Simulation summary

- tetragonal LaVO₄: PET-OMAD-S+D3(BJ) (machine-learned potential) volume per atom 15.0 A^3/atom; vs experiment: LaVO4 (P21/c): volume = 13.90 Å³/atom (293 K, diffraction)
- Al5 Ga3 (Cmmm): SCAN volume per atom 16.6 A^3/atom
- AgAl5 (P2/m): MS-PBEl volume per atom 16.5 A^3/atom
- Pd5SiAs (P4/mmm): HSE volume per atom 15.1 A^3/atom